fluorite-type PtIn2, [110] axis strained uniaxially by +2.25%; PBEsol; atomic volume 21.7 Å³/atom; vs observed: unstrained PtIn2 (Fm-3m): volume 21.48 Å³/atom (diffraction)
SnGe3O4 [Pm]; rVV10; ΔH_f -1.30 eV per atom